Calculated properties

AuZr₂ [I4/mmm, No. 139] was studied in DFT (r2SCAN), where its mean atomic volume equals 21.1 Å^3/atom. Experimentally, it has a volume of 20.52 Å³/atom (diffraction).

KCuH2 [I-42d] was studied in hybrid DFT (HSE06), where its enthalpy of formation equals -0.13 eV atom⁻¹.

Within VASP (PBEsol with hybrid band edges), Ga-doped (10^19.45 cm⁻³) SiGe with x_Ge = 28% and a growth temperature of 900 °C (remark: in holes, at the solubility limit) is found to have a log10 of the doping limit in cm⁻³ of 19.92.

BiPd₂Y [Fm3̄m, No. 225] (compare: mixture) was studied in RPBE, where its GGA-RPBE energy gap equals 0.00 eV.

Within r²SCAN+rVV10, PdSe2 [C2/c] is found to have a mean atomic volume of 20.4 Å^3/atom. As measured, PdSe2 (Pbca) has a volume of 21.20 Å³/atom (diffraction).

the Y₃Si₅/Si junction with La-first stacking and a doping level of 3 × 10²⁰/cm³ was studied in DFT-PBE, where its work of separation (WoS) equals 2.76 J m-2.

Within a learned potential, on slabs that it relaxed and DFT didn't, BeCaF₄ [I4₁/a, No. 88] is found to have a Wulff-averaged surface energy from slabs optimized by a machine learning interatomic potential without DFT relaxation of 0.74 J m-2, an area fraction of the dominant facet family in the Wulff shape (MLIP-relaxed slabs, no DFT relaxation) of 23 %, a flatness of the Wulff construction from slabs optimized with a machine-learned interatomic potential and not with DFT of 1.29, a Wulff shape elongation (MLIP-relaxed slabs, no DFT relaxation) of 1 and an ECS sphericity from MLFF-relaxed slabs without DFT relaxation of 0.95.

Within DFT (r2SCAN), InNi₆Sb [P4/mmm, No. 123] (remark: the magnetic order is undecided) is found to have a largest local moment of 0.31 μB, a saturation magnetization of 0.06 T, an abs(P(EF)) of 51 % and an energy of the lowest non-ferromagnetic order relative to the ferromagnetic state of 0.0 meV per magnetic atom.